Computed values

| Crystal | Symmetry | System | measured | Method | Result |
|---|---|---|---|---|---|
| hexagonal LiCa3Al6O12 | P63mc | - | - | r²SCAN | crystallographic density D_x 2.12 g/cm^3; energy relative to the most stable decomposition products 120 meV/atom; crystal binding energy relative to isolated atoms 5.97 eV per atom; DOS(E_F) 0.03 per eV per atom |
| monoclinic Sc6Ir2O | P21/c | - | - | r²SCAN | enthalpy of formation -1.29 eV per atom |
| monoclinic CsTa2RuTe2Se | P21/m | - | - | vdW-DF3-opt2 | average volume per atom 28.0 Å³ per atom |
| tetragonal MgBe3Se4 | I-42m | (110) surface | - | r2SCAN+rVV10 | surface energy γ 0.64 J/m² |
| tetragonal KSrLa3Te10 | I4mm | - | - | r2SCAN, for the best-conducting or the mean polarisation | lowest plasmon excitation energy (polarization-averaged or polarized along the best-conducting direction) 2.29 eV |
| monoclinic TaNb5C6 | C2/m | - | - | r²SCAN | crystallographic density D_x 8.84 g/cm^3; energy relative to the most stable decomposition products 9 meV/atom; crystal binding energy relative to isolated atoms 7.78 eV per atom; DOS(E_F) 0.33 per eV per atom |
| AlC2P | I-42d | (001) surface | - | r²SCAN | VBM depth below vacuum 5.14 eV |
| cinnabar-type CdTe | - | - | CdTe (F-43m): volume = 34.01 Å³/atom (diffraction) | HSE06+D3 | average volume per atom 29.7 Å³ per atom |